In the lab, unstrained Al4C3 (R-3m) shows a volume of 11.42 Å³/atom (diffraction). GGA-PBEsol predicts that rhombohedral Al4C3 (R-3m) (-1% biaxial strain in the (10-10) plane) has a volume of 11.3 Å³ per atom.

vdW-DF3-opt2 predicts that Sr2SI2 (R-3m) has a volume of 36.4 Å³ per atom.

MACE-MPA-0 (machine-learned potential) predicts that Ta5Pd2 (I4/mmm) has a volume of 17.3 Å³ per atom.

revTPSS predicts that Ba2FeH6 (Fm-3m) has a volume of 13.2 Å³ per atom.